Simulation summary

crystal & symmetry & case & functional & remark & result & expt. \\
\hline
PdTi & No. 166 & - & DFT-r2SCAN & - & mean Fermi velocity 3.086 10⁵ m/s; energy relative to the CsCl type structure 108.5 meV/atom & - \\
NbSiC2 & Pm & - & DFT-PBE & doubtful: it includes the strain energy of another functional's geometry & formation energy 0.06 eV per atom & - \\
Nb$_{2}$Zr$_{2}$HfC$_{2}$N$_{3}$ & No. 44 & - & DFT-PBEsol & - & lattice constant a 3.192 Å; lattice constant b 4.503 Å; lattice constant c 15.97 Å; density 8.866 g/cm³; mean distance to the nearest neighbour 2.227 Å; shortest distance from C to its first shell of neighbours 2.180 Å & - \\
Mn2NiSi & F-43m & on the lattice of Mn2RuSi & DFT-PBE & - & magnetic moment 0.98 μB per atom & - \\
WNbO$_{4}$ & No. 65 & - & DFT (LDA) & - & density of states within about 0.2 eV of the Fermi level 0.484 states/eV per atom & - \\
Au$_{2}$CsCl$_{3}$ & No. 63 & - & PET-MAD-S 1.6 (machine-learned potential) & without LO-TO splitting & highest zone-center phonon 273 cm⁻¹ & - \\
ZrTiO4 & I-4m2 & +1.6% biaxial strain in the (001) plane, other dimensions held & DFT-PBEsol & - & theoretical smallest direct gap 2.353 eV & unstrained ZrTiO4 (alloy, Pbcn): band gap = 3.65 eV (diffuse reflectance at room temperature) \\
Ge$_{2}$SeTe & No. 123 & at p = 2 GPa & DFT (LDA) & - & volume 22.6 Å³ per atom & - \\
Al$_{2}$ScLaO$_{6}$ & No. 44 & at p = 1.5 GPa & DFT-PBEsol & - & theoretical smallest direct gap 3.700 eV & - \\
In$_{3}$GaN$_{4}$ & No. 6 & - & DFT-r2SCAN & - & theoretical band gap 0.35 eV & - \\
GeSi$_{3}$O$_{8}$ & No. 5 & (001) biaxial strain, ε = -0.75% & rigid-ion Morse (force field) & - & energy relative to the unstrained cell 0.220 meV/atom; mean in-plane stress, positive in tension -0.345 GPa & - \\
moissanite-6H (carborundum) & - & (0001) biaxial strain, ε = -0.8% & PET-OMAD-S (machine-learned potential) & - & volume 10.2 Å³ per atom & unstrained SiC (6-layer polytype, P63mc): volume = 10.36 Å³/atom (diffraction) \\